First-principles data

## BaFe2PbO6 [P4/mmm]
PET-OMat-S (machine-learned potential) results
volume: 13 Å³ per atom

## α-PbO [P4/nmm], -0.5% biaxial strain in the (001) plane
PBE+D3(BJ) results
volume: 20 Å³ per atom
observed: unstrained PbO (P4/nmm): volume = 19.83 Å³/atom (295 K, diffraction)

## MnFe5Sn2Ge2 [Cm]
DFT-PBE results
density of states within about 0.2 eV of the Fermi level: 0.514 states/eV per atom
spin polarisation near the Fermi level: -5.69 %
largest spin moment on one atom: 2.185 μB

## WMo [Ama2], uniaxial strain ε = +1.2% along [010]
DFT-PBE results
remark: doubtful
density of states within about 0.2 eV of the Fermi level: 0.433 states/eV per atom